Calculated properties

scheelite-type zirconium silicate; PET-OMAD-S+D3(BJ) (machine-learned potential) (remark: without LO-TO splitting); highest optical phonon frequency at Γ: 883 1/cm; vs measured: highest zone-centre phonon = 887 cm⁻¹ (298 K, Raman)
ordered Mg0.5Zn0.5RuGa [No. 164]; PBEsol+DMFT; maximum PM-phase persistent d-shell moment: 0.104 μB; max. d-shell μ_inst: 1.407 μB; quasi-particle mass in units of the bare band mass: 1.148
CHf2N3Zr2 [No. 156]; r²SCAN+SOC; formation energy: -1.64 eV per atom
CrNiSe2 [P-31m]; DFT-PBEsol (remark: not the ground state); min. optical phonon freq. at Γ (imag. as negative): 56.41 1/cm
AgAsF12Sb [No. 1]; PET-MAD-S 1.6 (machine-learned potential) (remark: doubtful: it includes the strain energy of another functional's geometry); mixing energy relative to AgSb2F12 and AgAs2F12 in the P-1 structure: 1.803 meV atom⁻¹
Co4Al3Ge [P4/mmm], -3% biaxial strain in the (001) plane, other dimensions held; DFT-PBEsol; min. optical phonon freq. at Γ (imag. as negative): 125.1 1/cm
ordered Cs0.5Na0.5MgBi [No. 99]; SCAN; computed smallest valence-to-conduction band gap at the same k-point: 0.418 eV
AgBaNaPbSe4 [No. 82]; SevenNet-0 (machine-learned potential) (remark: without LO-TO splitting); highest optical phonon frequency at Γ: 178 1/cm
strontium indium tin oxide SrIn2SnO6 [No. 146]; DFT-PBEsol (remark: without LO-TO splitting); highest optical phonon frequency at Γ: 614 1/cm
γ-iron disilicide, (001)-plane biaxial strain: +2.4%; GW (G0W0 from PBEsol); computed bandgap: 0.00 eV; vs measured: unstrained FeSi2 (β, Cmce): band gap = 0.85 eV (direct)
ordered KNa0.5Li0.5Se [No. 115]; evGW@r²SCAN; computed smallest valence-to-conduction band gap at the same k-point: 4.792 eV
ordered Sn0.5Ge0.25Si0.25 [No. 156]; HSE03; electronic DOS in a window of about ±0.2 eV centered on the Fermi energy: 0.119 states/eV per atom
cesium lithium palladium hydride CsLiPdH2 [No. 107]; PET-MAD-S 1.6 (machine-learned potential); min. optical phonon freq. at Γ (imag. as negative): -128.1 1/cm
tungsten titanium carbide WTi2C3 [No. 8], constrained to the WMo2C3 lattice; DFT-PBEsol (remark: doubtful); electron-phonon resistivity at 300 K: 156.3 μΩ·cm
HfO2 [P42/nmc], +1.8% shear strain between [001] and [110]; DFT-r2SCAN (remark: without LO-TO splitting); highest optical phonon frequency at Γ: 676 1/cm; vs measured: unstrained HfO2 (P21/c): highest zone-centre phonon = 773 cm⁻¹ (Raman scattering)
Pb3STe2 [No. 164]; PET-MAD-S 1.6 (machine-learned potential); cell volume per atom: 32.2 A^3/atom